Calculated properties

Mn3Pb3Se5Te in P3m1 was studied in r2SCAN, where its largest spin moment on one atom equals 4.494 μB.

In the lab, unstrained CuMnO2 (triclinic, magnetically ordered, P-1) shows an ordered moment of 3.05 μB (powder, for Mn, earlier neutron diffraction). CuMnO₂ in #2 (under uniaxial strain of +2% in the [100] direction) was studied in TPSSh, where its largest spin moment on one atom equals 3.702 μB.

Ba₂PbMnO₆ in #164 (spin spiral, turn angle 120°) was studied in PBEsol, where its largest spin moment on one atom equals 2.670 μB.

VPt₃Se₅Te₃ in #156 was studied in HSE03, where its largest spin moment on one atom equals 1.985 μB.

Experiment gives MnSO4 (Cmcm) an ordered moment of 4.8 μB (for Mn, at 4.2 K, by neutron diffraction, on a polycrystal). Within PBEsol, MnSO₄ in #15 (remark: not the ground state) is found to have a largest spin moment on one atom of 4.503 μB and a median energy of the optical transitions of 10.36 eV.

Within LDA, C₄H₁₂Br₄FeP in #216 (biaxially strained by -1% in the (001) plane) is found to have a largest spin moment on one atom of 3.566 μB.

Within PBEsol, V₂OH₂F₂ in #15 (shear strain of +2.4% between the [010] and [001] directions) is found to have a largest spin moment on one atom of 1.484 μB, an energy relative to the unstrained cell of 1.110 meV/atom and a shear stress of 1.387 GPa.

VCl₃ in #148 was studied in HSE06, where its largest spin moment on one atom equals 1.885 μB.

Within MS1, FePdSe₄ in #12 (parallel spin alignment) is found to have a largest spin moment on one atom of 1.158 μB.

OsS₂Br₁₂ in #12 was studied in HSE12s, where its largest spin moment on one atom equals 1.465 μB.

CrV₂ZnN in #123 was studied in LDA (remark: doubtful), where its largest spin moment on one atom equals 0.001 μB.

As measured, TiFeO3 (ilmenite, R-3) has an ordered moment of 4 μB (for Fe). TiFeO3 in R3c was studied in TPSS, where its largest spin moment on one atom equals 3.461 μB.

Li₂EuGeS₄ in #121 (biaxially strained by +1.5% in the (100) plane) was studied in M05-2X, where its largest spin moment on one atom equals 6.873 μB.

In the lab, NaCrSe2 (R-3m) at ambient pressure shows an ordered moment of 2.3 μB (for Cr, neutron diffraction). Within r2SCAN+SOC, NaCrSe₂ in #164 (3 GPa) is found to have a largest spin moment on one atom of 3.098 μB and a largest orbital moment on one atom, in size of 0.005 μB.

SrCo2O3 in Cmmm (+2.25% shear strain between [001] and [010]) was studied in HSE03 (remark: doubtful), where its largest spin moment on one atom equals 1.711 μB.

CoS₂O₇ in #2 was studied in AM05, where its largest spin moment on one atom equals 2.606 μB.

KMnVF₆ in #149 (biaxially strained by -3% in the (0001) plane, cell otherwise fixed) was studied in r2SCAN, where its largest spin moment on one atom equals 4.593 μB, its energy relative to the unstrained cell equals 13.75 meV/atom and its mean in-plane stress, positive in tension equals -4.211 GPa.

Within HSEsol, KMnBiCl₆ in #149 (AFM, alternating (101̄1) planes) is found to have a largest spin moment on one atom of 4.570 μB.

Within r2SCAN, Na₂ScFeO₄ in #10 is found to have a largest spin moment on one atom of 4.103 μB.

C₈H₂₀AsLiO₄ in #15 was studied in LC-ωPBE, where its largest spin moment on one atom equals 0.751 μB.

CoIn₂GeO₆ in #146 was studied in rMS-RPBEl, where its largest spin moment on one atom equals 2.667 μB.

Within TASK, KTlMnSnI₆ in #146 (keeping the TlAgMnSnI₆ lattice) is found to have a largest spin moment on one atom of 4.502 μB.

Within HSE06, KIn₂TiCl₆ in #146 is found to have a largest spin moment on one atom of 0.934 μB.

La2NiSnO6 in P4/mmm was studied in revTPSS (remark: doubtful), where its largest spin moment on one atom equals 1.453 μB.